Simulation summary

Crystal & Symmetry & experiment & Theory & Volume [Å³ per atom] \\
\hline
dichromium phosphide & P2$_1$/m, no. 11 & Cr2P (Imm2): volume = 12.10 Å³/atom (diffraction) & r²SCAN & 13.3 \\